| formula | symmetry | system | experiment | theory | remark | result |
|---|---|---|---|---|---|---|
| In5GaSe6 | - | 2D sheet | - | DFT-r2SCAN | - | formation energy -0.7 eV/atom |
| BiIn3O6 | R3 | molybdenum-on-indium substitution (MoIn) (site 1 of 3), substituted fraction x = 1/9 | - | DFT-PBEsol | doubtful: the moment doesn't fit the electron count, so bands are partly filled on this k-mesh | net spin magnetic moment per cell 2.841 μB; maximum local spin moment 2.094 μB |
| YLuO3(11-20) surface | P3m1 | slab thickness = 5.4 Å | - | SevenNet-0 (machine-learned potential) | - | surface energy σ 1.5 J/m² |
| NiTeSe | P3m1 | - | - | PET-OMat-S (machine-learned potential) | - | formation energy -0.3 eV/atom |
| LiNbO3-type lithium tantalate | - | lead-on-lithium substitution (PbLi), substituted fraction x = 1/8 | - | rev-vdW-DF2 | doubtful: it includes the strain energy of another functional's geometry | substitution energy 4.6 eV |
| ordered Sn0.5Ge0.5O2(100) surface | Pmn21 | slab thickness = 9.2 Å | - | DFT-PBEsol | - | valence band maximum below the vacuum level 6.7 eV |
| Li2Ga2AlSn | Cm | - | - | DFT-PBEsol | - | formation energy -0.2 eV/atom |
| KCl (potassium chloride) | - | (110)-oriented film, around 8 Å in thickness | - | DFT-PBE | - | cell length a 3.821 Å; b-axis length 5.404 Å; ⟨dNN⟩ 3.284 Å; thickness d from the bottommost to the topmost atom 5.424 Å |
| Nb2Cr2CN | P21/m | neutral hydrogen interstitial (H_i), pure-element reservoirs, 24-atom supercell | - | DFT (LDA) | doubtful: it includes the strain energy of another functional's geometry | energy of formation -0.4 eV |
| ordered Ni2Ge0.5Si0.5 | - | (010)-oriented film, ca. 10 Å thick, in the ordered crystal's own setting, outermost Ge sites occupied by Sn | - | DFT (LDA) | - | density of states N(E) averaged over approximately EF ± 0.2 eV 0.627 states/eV per atom |
| trigonal Se | P3221 | neutral H interstitial, 27-atom cell | - | PBE+D3(BJ) | - | greatest distance moved by any host atom 0.305 Å |
| RhSi (rhodium silicide) | P21/c | (010) slab, slab thickness = 9.2 Å | - | RPBE | - | density of states N(E) averaged over approximately EF ± 0.4 eV 0.333 states/eV per atom |
| Bi2OS2 | P4/nmm | sheet, 2 layers | bulk Bi2OS2 (tetragonal layered, CeOBiS2 type, P4/nmm): band gap 0.99 eV (powder, diffuse reflectance) | PBE+D3(BJ) | - | calculated band gap 0.7 eV |
| PtSSe | - | 2D sheet | - | DFT-PBEsol | - | cell length a 3.614 Å; ⟨dNN⟩ 2.426 Å; thickness d from the bottommost to the topmost atom 2.520 Å; average distance d_avg from Se to the 3 nearest atoms 2.473 Å |
| ordered InP0.5Sb0.5(11-20) surface | P3m1 | slab thickness = 6.6 Å | - | DFT-PBEsol | - | valence band maximum below the vacuum level 5.0 eV |
| TaZrTi2Si4 | Pm | - | - | WC | - | density of states N(E) averaged over approximately EF ± 0.4 eV 0.417 states/eV per atom |
| CoB | Pnma | (100) surface, 10.2 Å film | - | DFT-PBE | doubtful: it includes the strain energy of another functional's geometry | surface energy σ 3.0 J/m² |
| AlSe (aluminum monoselenide) | - | 2D sheet | - | PBE0@PBE | - | valence band maximum below the vacuum level 6.7 eV |
| Sn2S3Te | R-3m | P substituting for S, 1 in 12 | - | MACE-MPA-0 (machine-learned potential) | - | substitution energy 1.5 eV |
| wurtzite AlAs | P63mc | (11-20) surface, 8.1 Å film | - | MS2 | doubtful: it includes the strain energy of another functional's geometry | surface energy σ 0.8 J/m² |
| A-type lanthanum oxide | - | phosphorus-on-oxygen substitution (PO) (4-fold site), P doping level: 11.1% | undoped La2O3 (P-3m1): band gap 5.4 eV (single crystal, optical absorption edge) | HSE06+D4 | - | calculated largest energy gap near the Fermi level 2.805 eV; calculated E_LUMO − E_HOMO 0.000 eV; net spin magnetic moment per cell 1 μB; maximum local spin moment 0.517 μB |
| MnP-type nickel germanide | - | - | - | DFT-PBEsol | - | formation energy -0.4 eV/atom |
| YIn2Ga3N6 | P31m | - | - | GFN1-xTB (tight binding) | - | arithmetic mean of the Voigt and Reuss shear moduli 21.91 GPa; E_VRH 60.31 GPa; maximum phonon frequency at Γ (simulation cell) 591.3 1/cm; νH 0.376 |
| SnPtSSe3 | Pm | - | - | rev-vdW-DF2 | - | cell volume per atom 23 Å^3/atom |
| ordered AgIn0.5Al0.5Se2(100) surface | I-4 | slab thickness = 12.0 Å | - | HSE06@PBE | - | valence band maximum below the vacuum level 6.4 eV |
| PdNiGeSi | Pmn21 | - | - | PET-OMat-S (machine-learned potential) | without LO-TO splitting | highest phonon wavenumber at q = 0 (without LO–TO splitting) 327 1/cm |
| FeSi-type cobalt monosilicide(001) surface | - | slab thickness = 17.7 Å | - | PET-OMat-S (machine-learned potential) | - | surface energy σ 1.9 J/m² |
| BaH2 | Pnma | (100) surface, 6.6 Å film | - | HSE06@PBE | - | valence band maximum below the vacuum level 5.4 eV |
| YNi | - | (001)-oriented film, around 11 Å in thickness | - | DFT-PBEsol | - | cell length a 4.058 Å; b-axis length 7.064 Å; ⟨dNN⟩ 2.586 Å; thickness d from the bottommost to the topmost atom 9.511 Å |
| In4Ga2TeSe5 | Cm | 2D sheet, thickness of 2 layers | - | HSE06@PBE | - | calculated minimum vertical band gap 1.610 eV |
| Ge5SiAsP5 | - | neutral arsenic-on-phosphorus antisite defect (AsP) (site 3 of 5) in a sheet, 36 atoms per supercell | - | PBE0@PBE | doubtful | valence band maximum below the vacuum level 6.4 eV |
| Pt5HgP | P4/mmm | iron-on-platinum substitution (FePt) (12-fold site), substituted fraction x = 1/20 | - | MACE-MPA-0 (machine-learned potential) | - | substitution energy 0.6 eV |